Calculated properties

[r2SCAN+D3(BJ)] CaAt2 [P-3m1], +1% biaxial strain in the (0001) plane: average volume per atom = 44.1 Å³ per atom
[PET-MAD-S 1.6 (machine-learned potential)] orthorhombic La₄BiTe₃ [Cmmm, No. 65]: average volume per atom = 34.4 Å³ per atom
[MACE-MPA-0 (machine-learned potential)] tetragonal Tl₂CuCl₂Br₂ [I4/mmm, No. 139]: average volume per atom = 29.3 Å³ per atom
[PBEsol] tetragonal Ba₂CoKN [P4/mmm, No. 123]: average volume per atom = 25.5 Å³ per atom
[PET-OMat-S (machine-learned potential)] MnRu3 [Pmmn], -2.4% biaxial strain in the (001) plane: average volume per atom = 12.7 Å³ per atom
[LDA] cubic LiHfPd₂ [Fm3̄m, No. 225]: average volume per atom = 15.2 Å³ per atom
[PET-MAD-S 1.6 (machine-learned potential)] monoclinic Ga₄AlSb₅ [Cm, No. 8], biaxial ε∥ = -1.6%, (112̄0) plane: average volume per atom = 28.4 Å³ per atom
[LDA] rhombohedral Zn₂AlBiO₆ [R3, No. 146]: average volume per atom = 10.5 Å³ per atom
[PET-OMAD-S (machine-learned potential)] trigonal ScNb₃C₂P₂ [P3m1, No. 156], uniaxial strain ∥ [11̄00]: -0.5%: average volume per atom = 13.6 Å³ per atom
[PET-MAD-S 1.6 (machine-learned potential)] tetragonal BeCu₂TiTe₄ [I4̄, No. 82]: average volume per atom = 26.1 Å³ per atom
[rev-vdW-DF2] monoclinic RuO₄ [C2/c, No. 15], uniaxial strain ∥ [100]: +0.75%: average volume per atom = 15.4 Å³ per atom
[LDA] Y3SnN [Pm-3m]: average volume per atom = 20.8 Å³ per atom
[PET-MAD-S 1.6 (machine-learned potential)] monoclinic SrLaGa₈ [C2/m, No. 12]: average volume per atom = 20.4 Å³ per atom
[PBEsol] rhombohedral Al₆Si₅ [R3̄c, No. 167], uniaxial strain ∥ [0001]: +2%: average volume per atom = 19.2 Å³ per atom
[MACE-MPA-0 (machine-learned potential)] tetragonal PuOs₂Ge₂ [I4/mmm, No. 139]: average volume per atom = 18.3 Å³ per atom
[r2SCAN+rVV10] tetragonal CrAu₂ [I4/mmm, No. 139], uniaxial strain ∥ [001]: +1.2%: average volume per atom = 16.7 Å³ per atom
[PET-OMat-S+D3(BJ) (machine-learned potential)] monoclinic Bi₂Se₃ [P2₁/m, No. 11]: average volume per atom = 29.7 Å³ per atom [experiment: Bi2Se3 (R-3m): volume = 28.38 Å³/atom (diffraction)]
[rVV10] triclinic C₁₆H₈N₂ [P1̄, No. 2], pressurized to 1.5 GPa: average volume per atom = 9.3 Å³ per atom [experiment: C16H8N2 (P-1) at ambient pressure: volume = 10.38 Å³/atom (103 K, diffraction)]
[rev-vdW-DF2] hexagonal VSSe [P6₃mc, No. 186] (remark: not the ground state; doubtful): average volume per atom = 18.3 Å³ per atom
[r2SCAN] HfTaTi2O8 [C2/m], +4.5% biaxial strain in the (001) plane: average volume per atom = 11.8 Å³ per atom
[rev-vdW-DF2] SeO2 [P1]: average volume per atom = 15.9 Å³ per atom [experiment: SeO2 (P42/mbc): volume = 14.65 Å³/atom (173 K, diffraction)]
[PBEsol] monoclinic KVTe₂O₈ [C2/m, No. 12]: average volume per atom = 16.4 Å³ per atom
[r2SCAN] γ′-TaCo₃, uniaxial strain ∥ [111]: -1.5%: average volume per atom = 11.6 Å³ per atom [experiment: unstrained TaCo3 (Pm-3m): volume = 12.36 Å³/atom (diffraction)]
[r2SCAN] cubic RbFeCl₃ [Pm3̄m, No. 221] (remark: doubtful: the cells may be in different spin or electronic states, so their differences needn't come from the stated change): average volume per atom = 24.0 Å³ per atom
[r2SCAN] orthorhombic Sc₂TaNbO₈ [Pnc2, No. 30], biaxial ε∥ = +2.4%, (001) plane: average volume per atom = 11.9 Å³ per atom
[r2SCAN+D3(BJ)-ATM] trigonal SnVS₄ [P3̄m1, No. 164]: average volume per atom = 20.6 Å³ per atom
[MACE-MPA-0 (machine-learned potential)] tetragonal Co₃IrNi₄ [P4/mmm, No. 123]: average volume per atom = 11.6 Å³ per atom
[PET-OMat-S (machine-learned potential)] monoclinic In₃Ga₅N₇Sb [Pm, No. 6]: average volume per atom = 16.3 Å³ per atom
[LDA] Co7Au2 [P-31m]: average volume per atom = 11.7 Å³ per atom
[r2SCAN+D3(BJ)-ATM] monoclinic C₂₈H₂₂O₂S₄ [P2₁/c, No. 14]: average volume per atom = 10.7 Å³ per atom [experiment: volume = 10.96 Å³/atom (173 K, diffraction)]
[PBEsol] MgY2SnO6 [P-6m2]: average volume per atom = 13.3 Å³ per atom
[rVV10] triclinic C₁₂H₁₆NiO₂S₈ [P1̄, No. 2], pressurized to 4 GPa: average volume per atom = 10.2 Å³ per atom [experiment: C12H16NiO2S8 (P-1) at ambient pressure: volume = 12.35 Å³/atom (150 K, diffraction)]